How well do first-principles methods describe LiMnP2O7 (P21)?

Volume
- calculated, r2SCAN+U: 11.75 Å³/atom
- calculated, PBE+U: 12.28 Å³/atom
- lab: 11.58 Å³/atom (diffraction)